Task: estimate the PBE result for ordered Sn0.5Ge0.5 (0 0 1) (Pmma) (6.3 Å film, hydrogen-capped).
Answer: E_vac − E_VBM 4.97 eV

Q: What does HSE06 give for ordered In0.5Ga0.5P (11-20) (P3m1) (10.0 Å film)?
A: The calculated electronic band gap is 2.11 eV.
As measured, In0.5Ga0.5P (phase not stated) has a band gap of 1.83 eV (p-type).

Q: What does r2SCAN+rVV10 give for a neutral O vacancy (site 2 of 6) in Zn2MgO3 (Cm) (36-atom cell, from the pure elements)?
A: The defect formation enthalpy ΔH_f is 4.72 eV.

Q: What does PBE give for N substituting for C (site 1 of 6) in SnSi5C6 (P3m1) (1 in 18)?
A: The ΔE_sub is 0.11 eV.

Q: What does EAM (force field) give for Cu3Au2 (C2/m)?
A: The Voigt–Reuss–Hill shear modulus is 47.70 GPa and the modulus of elasticity (Hill average) is 133.1 GPa.

Q: What does PBEsol give for Bi substituting for Te in trigonal Te (P3121) (1 in 27) (remark: doubtful: the k-mesh, or the interpolation on it, may be too coarse)?
A: The a is 4.404 Å, the c-axis lattice parameter is 5.828 Å, the average distance from the dopant site to its 2 nearest neighbors is 2.981 Å and the relative variation of the volume per atom is -0.255 %.

Task: estimate the vdW-DF-cx result for Se incorporated on the O sublattice (next to 2 Nb and 1 W) in VWNb2O8 (P2/m) (1 in 16).
Answer: density of states within about 0.4 eV of the Fermi energy 0.512 states/eV per atom, spin polarization around the Fermi energy 30.61 %, total spin moment m_s of the cell 4.008 μ_B and maximum site-projected spin moment 1.479 μ_B

Task: estimate the PBEsol+D3 result for the (11-20) surface of CuPt-ordered InGaAs2 (R3m) (12.5 Å film).
Answer: conduction band minimum below the vacuum level 4.02 eV

Task: estimate the PBEsol result for Au incorporated on the Mg sublattice in Ag5Mg2 (Immm) (25% Au).
Answer: a 2.950 Å, length of lattice vector b 3.979 Å, c-axis lattice parameter 20.32 Å, average distance from the dopant site to its 12 nearest neighbors 2.908 Å and relative variation of the volume per atom -2.124 %

Q: What does optB86b-vdW give for titanium nickel tin (I-4m2) (under +0.75% of biaxial strain in the (001) plane)?
A: The calculated largest gap near E_F is 0.392 eV and the calculated HOMO-LUMO gap is 0.392 eV.

Task: estimate the GW (G₀W₀@PBE) result for lithium fluoride.
Answer: calculated electronic band gap 13.59 eV
In experiments on it, the band gap is 13.7 eV (single crystal, direct).

Q: What does PET-MAD-S 1.6 (machine-learned potential) give for AuAg3Na4Te2Se2 (Fmm2)?
A: The formation energy from the elements is -0.66 eV per atom.

Task: estimate the PET-MAD-S 1.6+D3(BJ) (machine-learned potential) result for a 2D sheet of SnGeSb4Te8 (Cm) (1 layer).
Answer: formation energy from the elements -0.10 eV per atom

Task: estimate the r²SCAN result for Sb substituting for Se (next to 2 Ti and 1 Zr) in a sheet of ZrTiSe4 (1 in 24).
Answer: work function Φ 5.69 eV

Q: What does PBE give for gallium antimonide?
A: The average volume per atom is 30.0 Å^3/atom.

Q: What does HSE06 give for a sheet of r-BN (R3m) (4 layers)?
A: The calculated minimum direct band gap is 5.643 eV.
Measurements on BN (hexagonal (h-BN), P63/mmc) find a smallest direct gap of 6.4 eV (film, 300 K, photocurrent spectroscopy).

Q: What does PBEsol give for the (11-20) surface of Sn4PbS3Te2 (R3m) (8.6 Å film)?
A: The E_vac − E_VBM is 4.60 eV.

Q: What does PBEsol give for alpha-hafnium (10-10) (5.5 Å film)?
A: The density of states within about 0.2 eV of the Fermi energy is 1.405 states/eV per atom.

Q: What does PBE+D3(BJ) give for a sheet of BiTaS2Se2 (Cm) (2 layers)?
A: The cleaving energy is 0.45 J/m2.

Task: estimate the PBE0@PBE result for a 2D sheet of GaTeCl (Pnnm) (2 layers).
Answer: calculated minimum direct band gap 3.763 eV

Q: What does PBEsol give for zirconium cobalt hydride (0 1 0) (Cmcm) (10.3 Å film)?
A: The slab thickness between the outermost nuclei is 9.212 Å and the minimum nearest-neighbour distance is 1.552 Å.

Q: What does r²SCAN give for MgCd3O4 (Pm-3m)?
A: The average volume per atom is 12.5 Å^3/atom.

Task: estimate the PBEsol result for NiCoPd (P3m1).
Answer: spin polarization around the Fermi energy -67.91 % and maximum site-projected spin moment 1.907 μ_B

Q: What does rev-vdW-DF2 give for BiSb3S3Te3 (Cm)?
A: The average volume per atom is 29.1 Å^3/atom.